Calculated properties

AlInAg6 (R-3), (11-20)-oriented surface, t_film = 3.8 Å by HSEsol → theoretical Eg 0.0 eV
ZrPdNiSn (F-43m), (110) surface, 9.1 Å film by HSE06 → theoretical Eg 0.0 eV
SnZnO2 (Pm), (010) surface, 11.9 Å film by HSE06 → theoretical Eg 1.8 eV
In3BiTe6 (P2_1/m), two-dimensional structure, 1-layer slab by r2SCAN+D3(BJ) → theoretical Eg 0.3 eV
Au2GdSi2 (I4/mmm) by HSE06 → theoretical Eg 0.0 eV
Y2MgSe3 (I4/mmm) by HSE06 → theoretical Eg 0.0 eV
ZnPt5Mn2, (100) slab, around 8 Å thick, {110} surface in the parent cubic setting, substitutional Cr on the outermost Mn sites by r2SCAN → theoretical Eg 0.0 eV
Fr5HF4 (I4/m), (110)-oriented surface, t_film = 13.7 Å by r2SCAN → theoretical Eg 2.8 eV
Mg2SrO3 (Immm), (010)-oriented surface, t_film = 6.2 Å by r2SCAN → theoretical Eg 2.6 eV
Nb2ZrC3 (Immm) by HSE06 → theoretical Eg 0.0 eV
K2NaNbSe4 (I-42m) by PBEsol+DMFT → theoretical Eg 1.9 eV
SrPbCuO3 (C2/c) by AM05 (remark: doubtful: the cells may be in different spin or electronic states, so their differences needn't come from the stated change) → theoretical Eg 0.0 eV
tungsten triselenide (WSe3) (P2_1/m) by HSE06 → theoretical Eg 0.0 eV
ScIrRuAs2 (F222) by HSE06 → theoretical Eg 0.0 eV
LaGaAl3 (I4mm), (100) surface, 6.4 Å film by HSE06 → theoretical Eg 0.0 eV
Al6Co5Ir (Cmmm), (010)-oriented surface, t_film = 6.1 Å by PBEsol → theoretical Eg 0.0 eV
RhFe2Ti (F-43m), (110)-oriented surface, t_film = 4.2 Å by PBEsol+SOC (remark: doubtful) → theoretical Eg 0.0 eV
Co2Sc5 (C2/c), (001)-oriented surface, t_film = 15.8 Å by HSE06 → theoretical Eg 0.0 eV
InPd2Zr, (110) slab, approximately 7 Å thick, with Ga on the outermost In sites by HSE06 → theoretical Eg 0.0 eV
Sn2Ca2AsP (P4mm), (110)-oriented surface, t_film = 5.9 Å by BEEF-vdW → theoretical Eg 0.0 eV
GaZn2Y3, (110) slab, approximately 8 Å thick, with Al on the outermost Ga sites by HSE06 → theoretical Eg 0.0 eV
AlPd2Zr3 (P4/mmm), (110)-oriented surface, t_film = 8.5 Å by PBEsol → theoretical Eg 0.0 eV
V3Ir (Fm-3m), (110) surface, 8.4 Å film by HSE06 → theoretical Eg 0.0 eV [observed: bulk V3Ir (A15, Pm-3n): band gap 0 eV (a metal, no gap)]
VNa3Te4 (R3m) by B1WC → theoretical Eg 1.0 eV
Al5AgNi4 (P4/mmm), (101)-oriented surface, t_film = 11.3 Å by HSE06 → theoretical Eg 0.0 eV
NpAs2 (P4/nmm) by SCAN+rVV10 → theoretical Eg 0.0 eV
Ga2Mg5Ca (Immm), (010)-oriented surface, t_film = 12.6 Å by HSE06 → theoretical Eg 0.0 eV
CuYO3 (Pbcm) by HSE06 → theoretical Eg 2.6 eV
In2F3 (C2/m), (010)-oriented surface, t_film = 8.6 Å by HSE06 → theoretical Eg 2.4 eV
CrLaAs2, (11-20) slab, ca. 8 Å thick, in the ordered crystal's own setting, outermost La sites occupied by Y by HSEsol → theoretical Eg 0.0 eV
Zr6FeCo5 (Cmmm), (010) surface, 6.7 Å film by r2SCAN → theoretical Eg 0.0 eV
Cu2BaSe2 (P-3m1), (11-20)-oriented surface, t_film = 4.2 Å by HISS+SOC → theoretical Eg 2.4 eV [observed: bulk Cu2BaSe2 (Pnma): band gap 1.63 eV (diffuse reflectance)]